First-principles data

Compound  Space group  Case  Theory  Remark  Result  measured
hexagonal Ti<sub>5</sub>Si<sub>3</sub>  P6<sub>3</sub>/mcm, No. 193  -  GGA-PBEsol  -  mean density of states in a window of roughly ±0.4 eV centred on E<sub>F</sub> 0.687 states/eV per atom  -
PtSeTe  P3m1  neutral Te-on-Pt antisite, 27-atom cell  r²SCAN  -  mean density of states in a window of roughly ±0.4 eV centred on E<sub>F</sub> 0.348 states/eV per atom  -
tetragonal Ag<sub>2</sub>LiZn  P4/mmm, No. 123  -  PBE+D3(BJ)  doubtful  mean density of states in a window of roughly ±0.4 eV centred on E<sub>F</sub> 0.316 states/eV per atom  -
rhombohedral Bi  R-3m  -  WC  doubtful  mean density of states in a window of roughly ±0.4 eV centred on E<sub>F</sub> 0.208 states/eV per atom  -
B2 ScAg  Pm-3m, No. 221  -  PW91  -  mean density of states in a window of roughly ±0.4 eV centred on E<sub>F</sub> 0.994 states/eV per atom  -
TaNb2C3  P2/m  -  GGA-PBEsol  -  mean density of states in a window of roughly ±0.4 eV centred on E<sub>F</sub> 0.340 states/eV per atom  -
orthorhombic RuIr<sub>2</sub>NiSi<sub>8</sub>  Cmmm, No. 65  -  optB88-vdW  -  mean density of states in a window of roughly ±0.4 eV centred on E<sub>F</sub> 0.362 states/eV per atom  -
HfTiN2  P-6m2  Sn substituting for Ti, 1 in 9  r²SCAN  -  mean density of states in a window of roughly ±0.4 eV centred on E<sub>F</sub> 0.316 states/eV per atom  -
monoclinic ordered Si<sub>2.5</sub>Ge<sub>1.5</sub>C  Cm, No. 8  In atom occupying a Si lattice site (In<sub>Si</sub>) (site 2 of 5), 1/15 substitution  GGA-PBE  -  mean density of states in a window of roughly ±0.4 eV centred on E<sub>F</sub> 0.133 states/eV per atom  -
WGeSi  I4mm  In substituting for Ge, 1 in 9  GGA-PBE  -  mean density of states in a window of roughly ±0.4 eV centred on E<sub>F</sub> 0.215 states/eV per atom  -
cubic Ta<sub>3</sub>Ni<sub>2</sub>Si  Fd-3m, No. 227  neutral Ta-on-Ni antisite (Ta<sub>Ni</sub>), supercell size: 24 atoms  GGA-PBEsol  -  mean density of states in a window of roughly ±0.4 eV centred on E<sub>F</sub> 0.853 states/eV per atom  -
InAl4  I4/mmm  neutral In interstitial, 25-atom cell  GGA-PBE  doubtful: the k-mesh, or the interpolation on it, may be too coarse  mean density of states in a window of roughly ±0.4 eV centred on E<sub>F</sub> 0.426 states/eV per atom  -
trigonal CuGaSSe  P3m1, No. 156  As atom occupying a S lattice site (As<sub>S</sub>), dopant: As, 11.1%  r2SCAN+D3(BJ)  -  mean density of states in a window of roughly ±0.4 eV centred on E<sub>F</sub> 0.168 states/eV per atom  -
rhombohedral HfZrCN  R3m, No. 160  -  GGA-PBEsol  -  mean density of states in a window of roughly ±0.4 eV centred on E<sub>F</sub> 0.235 states/eV per atom  -
BaRh2  Fd-3m  La substituting for Ba, 1 in 8  r²SCAN  -  mean density of states in a window of roughly ±0.4 eV centred on E<sub>F</sub> 0.970 states/eV per atom  -
hexagonal TaMoCo<sub>6</sub>  P-6m2, No. 187  -  PW91  -  mean density of states in a window of roughly ±0.4 eV centred on E<sub>F</sub> 0.954 states/eV per atom  -
C15 LuFe2  Fd-3m  -  RPBE  -  mean density of states in a window of roughly ±0.4 eV centred on E<sub>F</sub> 0.897 states/eV per atom; spin polarization near the Fermi level -8.33 %; largest local magnetic moment (spin contribution) 1.893 μ_B  ordered moment 1.69 μB (polycrystal, for Fe, 4.2 K, 57Fe spin-echo NMR)
monoclinic As<sub>4</sub>P  Cm, No. 8  Si atom occupying an As lattice site (Si<sub>As</sub>) (site 3 of 8), 1/24 substitution  PBEsol+D3(BJ)  -  mean density of states in a window of roughly ±0.4 eV centred on E<sub>F</sub> 0.167 states/eV per atom  -
2H-BaCoO<sub>3</sub>  P6<sub>3</sub>/mmc, No. 194  Sr atom occupying a Ba lattice site (Sr<sub>Ba</sub>), dopant: Sr, 25%  GGA-PBEsol  -  mean density of states in a window of roughly ±0.4 eV centred on E<sub>F</sub> 0.446 states/eV per atom; spin polarization near the Fermi level -70.18 %; net spin magnetic moment per cell 4.001 μ_B; largest local magnetic moment (spin contribution) 0.778 μ_B  -
trigonal TaW<sub>3</sub>S<sub>4</sub>Se<sub>4</sub>  P3m1, No. 156  neutral S-on-W antisite (S<sub>W</sub>) (site 3 of 3), supercell size: 36 atoms  GGA-PBEsol  -  mean density of states in a window of roughly ±0.4 eV centred on E<sub>F</sub> 0.280 states/eV per atom  -
monoclinic NbWS<sub>2</sub>Se<sub>2</sub>  Pm, No. 6  -  rVV10  -  mean density of states in a window of roughly ±0.4 eV centred on E<sub>F</sub> 0.506 states/eV per atom  -
WTiTeSe<sub>3</sub>  -  two-dimensional structure  GGA-PBEsol  -  mean density of states in a window of roughly ±0.4 eV centred on E<sub>F</sub> 0.592 states/eV per atom; ΔE<sub>mix</sub> vs. isostructural 2D WTiTe<sub>4</sub> and 2D WTiSe<sub>4</sub> -4.110 meV per atom  -
monoclinic Hf<sub>2</sub>Pt<sub>5</sub>NiSi<sub>8</sub>  Pm, No. 6  -  r²SCAN  -  mean density of states in a window of roughly ±0.4 eV centred on E<sub>F</sub> 0.442 states/eV per atom  -
tetragonal Si<sub>2</sub>GeC  P-4m2, No. 115  -  GGA-PBEsol  -  mean density of states in a window of roughly ±0.4 eV centred on E<sub>F</sub> 0.204 states/eV per atom  -
ordered GeTe<sub>0.5</sub>S<sub>0.5</sub>Se  -  two-dimensional structure  r²SCAN  -  mean density of states in a window of roughly ±0.4 eV centred on E<sub>F</sub> 0.284 states/eV per atom  -
C15 ZrMo<sub>2</sub>  Fd-3m, No. 227  W atom occupying a Zr lattice site (W<sub>Zr</sub>), 1/8 substitution  DFT-LDA  -  mean density of states in a window of roughly ±0.4 eV centred on E<sub>F</sub> 0.697 states/eV per atom  -
PdSe2  Pa-3  -  SCAN  -  mean density of states in a window of roughly ±0.4 eV centred on E<sub>F</sub> 0.561 states/eV per atom  -
hexagonal ordered Ta<sub>0.5</sub>Nb<sub>0.5</sub>C  P-6m2, No. 187  W atom occupying a Nb lattice site (W<sub>Nb</sub>), 1/8 substitution  r²SCAN  -  mean density of states in a window of roughly ±0.4 eV centred on E<sub>F</sub> 0.380 states/eV per atom  -
tetragonal ZrCuSiAs  P4/nmm, No. 129  Ga atom occupying a Si lattice site (Ga<sub>Si</sub>), dopant: Ga, 12.5%  GGA-PBE  -  mean density of states in a window of roughly ±0.4 eV centred on E<sub>F</sub> 0.204 states/eV per atom  -
ScInGa2Se6  P-3m1  neutral In interstitial, 40-atom cell  DFT-LDA  -  mean density of states in a window of roughly ±0.4 eV centred on E<sub>F</sub> 0.197 states/eV per atom  -
orthorhombic Ta<sub>4</sub>C<sub>3</sub>N  Fmm2, No. 42  -  GGA-PBEsol  -  mean density of states in a window of roughly ±0.4 eV centred on E<sub>F</sub> 0.633 states/eV per atom; ΔE<sub>mix</sub> vs. P-6m2 TaC and P-6m2 TaN -20.45 meV per atom  -
cubic BeAlCo<sub>2</sub>  Fm-3m, No. 225  -  PBE+rVV10L  doubtful  mean density of states in a window of roughly ±0.4 eV centred on E<sub>F</sub> 0.545 states/eV per atom  -